{"formula": "CoFe4Hf", "sg": "F-43m, no. 216", "xc": "PET-OMat-S (machine-learned potential)", "atomic volume [Å^3/atom]": 12.8}
{"formula": "Al2B4As3PSb2", "sg": "Cm", "xc": "PBEsol", "atomic volume [Å^3/atom]": 17.7}
{"formula": "hcp Fe", "case": "+1% axial strain in the [1-100] direction", "xc": "EAM (force field)", "atomic volume [Å^3/atom]": 12.4, "measured": "unstrained Fe (Im-3m): volume 11.76 Å³/atom (298 K, diffraction)"}
{"formula": "Fe8Nb3Zn", "sg": "P3m1, no. 156", "xc": "PET-OMat-S (machine-learned potential)", "remark": "not the ground state", "atomic volume [Å^3/atom]": 12.8}
{"formula": "BaBi2HfO8", "sg": "C2/m, no. 12", "xc": "PBEsol", "atomic volume [Å^3/atom]": 15.7}
{"formula": "Hf7O16Pb2", "sg": "R-3, no. 148", "xc": "PBEsol", "atomic volume [Å^3/atom]": 12.4}
{"formula": "AlAu2F5", "sg": "Immm, no. 71", "xc": "PET-MAD-S 1.6 (machine-learned potential)", "atomic volume [Å^3/atom]": 13.2}
{"formula": "S6Si5", "sg": "C2/m, no. 12", "case": "-1.6% axial strain in the [100] direction", "xc": "PBEsol", "atomic volume [Å^3/atom]": 16.8}